DFT results

| Crystal | Symmetry | Case | Functional | Remark | Result | measured |
|---|---|---|---|---|---|---|
| ordered Zr₀.₈Ti₀.₂N | C2/m, #12 | +3% biaxial strain in the (001) plane | rVV10 | - | density of states within about 0.2 eV of the Fermi level 0.404 states/eV per atom | - |
| TaTiGe₂Si₂ | F222, #22 | - | PBE | without LO-TO splitting | top optical phonon 357 cm-1 | - |
| Ru2NiSi6 | I4/mmm | - | PET-OMat-S (machine-learned potential) | - | bulk modulus 164 GPa | - |
| rhombohedral CrBr₃ | - | -1.5% biaxial strain in the (0001) plane | PBE0 | - | net moment 0.75 μB/atom | CrBr3 (R-3): net moment 0.75 μB/atom (by SQUID magnetometry, on single crystals) |